crystal & space group & case & experimental value & functional & remark & result \\
\hline
In4S3Se3 & Pm & Sn substituting for In (site 3 of 8), 1 in 16 & - & HSE06+D3(BJ) & doubtful: this method may have relaxed the cell to another structure than the given one & computed largest spacing between adjacent energy levels near the Fermi level 0.641 eV \\
gamma-Si$_3$N$_4$ & - & rhodium-for-silicon substitution ($\mathrm{Rh_{Si}}$) (4-fold site), 16.7% Rh & undoped Si3N4 (c (cubic), Fd-3m): band gap = 4.8 eV & DD-RSH-CAM & - & computed largest spacing between adjacent energy levels near the Fermi level 1.507 eV; computed energy separation between the highest filled and lowest empty states 0.000 eV; cell spin magnetic moment 1 μB; highest spin moment of any atom 1.035 μB \\
Cs2GeSe3 & C2/m & neutral Se vacancy (site 3 of 3), 36-atom cell & - & DD-r²SCANH & - & computed largest spacing between adjacent energy levels near the Fermi level 3.188 eV; computed energy separation between the highest filled and lowest empty states 3.188 eV \\
Ge1 Hf2 O8 Sn1 & C2/m & neutral vacant oxygen site ($\mathrm{Va_{O}}$) (next to 1 Ge and 2 Hf), 36-atom cell & - & DD-r²SCANH & - & computed largest spacing between adjacent energy levels near the Fermi level 3.800 eV; computed energy separation between the highest filled and lowest empty states 3.800 eV \\
Cd1 Se1 Te4 Zn4 & Cm & mercury-for-cadmium substitution ($\mathrm{Hg_{Cd}}$), 1 in 5 & - & r²SCAN+D3(BJ) & - & computed largest spacing between adjacent energy levels near the Fermi level 1.417 eV; computed energy separation between the highest filled and lowest empty states 1.417 eV \\
K2Na3AuO4 & C2/m & neutral K vacancy, 30-atom cell & - & HSE & - & computed largest spacing between adjacent energy levels near the Fermi level 2.964 eV; computed energy separation between the highest filled and lowest empty states 0.037 eV; cell spin magnetic moment 1 μB; highest spin moment of any atom 0.203 μB \\
Cu2HgSiS4 & Pmn21 & - & - & r²SCAN & - & computed largest spacing between adjacent energy levels near the Fermi level 0.742 eV; computed energy separation between the highest filled and lowest empty states 0.742 eV \\
C1 Li1 N1 S1 & Pnma & neutral vacant sulfur site ($\mathrm{Va_{S}}$), 32-atom cell & - & GW (G0W0@r²SCAN) & - & computed largest spacing between adjacent energy levels near the Fermi level 6.377 eV; computed energy separation between the highest filled and lowest empty states 6.377 eV \\
Cd3HgZn4Te8 & R3m & Ga substituting for Zn (site 2 of 4), 1 in 12 & - & HSE & doubtful: a hybrid seldom loses a moment, so this one has probably kept a false state from its start & computed largest spacing between adjacent energy levels near the Fermi level 0.767 eV; computed energy separation between the highest filled and lowest empty states 0.000 eV; cell spin magnetic moment 0.000 μB; highest spin moment of any atom 0.000 μB \\
Ge1 Li2 Se4 Zr1 & P2/m & chlorine-for-selenium substitution ($\mathrm{Cl_{Se}}$) (next to 1 Ge, 3 Li and 2 Zr), 1 in 16 & - & BLYP & - & computed largest spacing between adjacent energy levels near the Fermi level 0.261 eV; computed energy separation between the highest filled and lowest empty states 0.000 eV \\
delafossite AgAlO$_2$ & R-3m & zinc-for-silver substitution ($\mathrm{Zn_{Ag}}$), 1 in 7 & undoped AgAlO2 (R-3m): optical gap = 3.6 eV (powder, diffuse reflectance) & DFT-LDA & - & computed largest spacing between adjacent energy levels near the Fermi level 0.929 eV; computed energy separation between the highest filled and lowest empty states 0.000 eV \\
AgCd2InS4 & I-42m & Pb substituting for In, 1 in 5 & - & HSE03 & doubtful & computed largest spacing between adjacent energy levels near the Fermi level 0.542 eV; cell spin magnetic moment 1 μB \\
Ge2 N2 O1 & Cmc2$_1$ & selenium-for-nitrogen substitution ($\mathrm{Se_{N}}$), 1 in 16 & - & rev-vdW-DF2 & - & computed largest spacing between adjacent energy levels near the Fermi level 2.162 eV; computed energy separation between the highest filled and lowest empty states 0.000 eV \\
Ga4P3Sb & I-42m & - & - & PBE0 & - & computed largest spacing between adjacent energy levels near the Fermi level 2.278 eV; computed energy separation between the highest filled and lowest empty states 2.278 eV \\
Li4 O5 Se1 & C2/c & sulfur-for-selenium substitution ($\mathrm{S_{Se}}$), 1 in 4 & - & DD-RSH-CAM & - & computed largest spacing between adjacent energy levels near the Fermi level 7.178 eV; computed energy separation between the highest filled and lowest empty states 7.178 eV \\
Ba1 Nb2 O6 Ti2 & P4/mmm & neutral vacant oxygen site ($\mathrm{Va_{O}}$) (3-fold site), 33-atom cell & - & HSE & - & computed largest spacing between adjacent energy levels near the Fermi level 0.273 eV; computed energy separation between the highest filled and lowest empty states 0.273 eV \\